Al4Sb3As in P3m1 by PET-MAD-S 1.6 (machine-learned potential) => elastic constant C44 24.56 GPa
AlVSe4 in No. 82 by PET-OMat-S (machine-learned potential) => elastic constant C44 10.71 GPa
In4GaAlSb6 in No. 156 by r2SCAN (remark: doubtful) => elastic constant C44 19.94 GPa, Poisson's ratio (Hill average) 0.340, Vickers hardness (empirical estimate) 2.496 GPa, longitudinal speed of sound in a polycrystal 3.563 km/s, transverse speed of sound in a polycrystal 1.755 km/s, elastic Debye temperature 182.6 K
Ga3Al3As5P in P3m1 by PET-OMat-S (machine-learned potential) => elastic constant C44 34.09 GPa
ordered Ga0.5Al0.5P in No. 156, fixed GaAlAs2 cell by SevenNet-l3i5+D3(BJ) (machine-learned potential) => elastic constant C44 34.79 GPa, Poisson's ratio (Hill average) 0.154, longitudinal speed of sound in a polycrystal 5.857 km/s, transverse speed of sound in a polycrystal 3.747 km/s, elastic Debye temperature 431.8 K
MoAg in No. 166, fixed MoCu cell by MACE-MPA-0 (machine-learned potential) => elastic constant C44 88.05 GPa, Poisson's ratio (Hill average) 0.421, longitudinal speed of sound in a polycrystal 6.708 km/s, transverse speed of sound in a polycrystal 2.473 km/s, elastic Debye temperature 345.9 K
CSi11 in No. 156 by SevenNet-l3i5 (machine-learned potential) => elastic constant C44 46.55 GPa, Poisson's ratio (Hill average) 0.287, Vickers hardness (empirical estimate) 7.027 GPa, longitudinal speed of sound in a polycrystal 8.128 km/s, transverse speed of sound in a polycrystal 4.440 km/s, elastic Debye temperature 554.3 K
NbRuCo3Cu3 in No. 115 by SevenNet-l3i5 (machine-learned potential) => elastic constant C44 53.85 GPa
Tl2LiInCl6 in P4/mmm by PET-OMat-S (machine-learned potential) => elastic constant C44 4.58 GPa
BaSr2Ru3O9 in No. 123 by MACE-MPA-0 (machine-learned potential) => elastic constant C44 66.16 GPa
Ni3AgBi in No. 187 by MACE-MPA-0 (machine-learned potential) => elastic constant C44 13.18 GPa, Poisson's ratio (Hill average) 0.425
Hf3TiCN3 in No. 107 by MACE-MPA-0 (machine-learned potential) => elastic constant C44 163.3 GPa, Poisson's ratio (Hill average) 0.242, longitudinal speed of sound in a polycrystal 6.717 km/s, transverse speed of sound in a polycrystal 3.919 km/s, elastic Debye temperature 575.9 K
ZrNb5CN5 in P4mm by MACE-MPA-0 (machine-learned potential) => elastic constant C44 44.50 GPa
TaAs in I41md, on the lattice of TaP by PET-MAD-S 1.6+D3(BJ) (machine-learned potential) => elastic constant C44 120.0 GPa, Poisson's ratio (Hill average) 0.288, longitudinal speed of sound in a polycrystal 5.875 km/s, transverse speed of sound in a polycrystal 3.204 km/s, elastic Debye temperature 427.5 K
In2Ga3AlN6 in No. 156 by SevenNet-0+D3(BJ) (machine-learned potential) => elastic constant C44 63.37 GPa, Poisson's ratio (Hill average) 0.311, Vickers hardness (empirical estimate) 11.04 GPa, longitudinal speed of sound in a polycrystal 6.658 km/s, transverse speed of sound in a polycrystal 3.488 km/s, elastic Debye temperature 498.3 K
wurtzite indium nitride in No. 186 by PET-MAD-S 1.6 (machine-learned potential) => elastic constant C44 48.53 GPa, Poisson's ratio (Hill average) 0.327, Vickers hardness (empirical estimate) 8.238 GPa, longitudinal speed of sound in a polycrystal 5.551 km/s, transverse speed of sound in a polycrystal 2.816 km/s, elastic Debye temperature 376.5 K; vs observed: Vickers hardness = 11.2 GPa, Debye temperature = 660 K (298 K); InN (P63mc): C44 = 55 GPa (film, grazing-incidence inelastic x-ray scattering)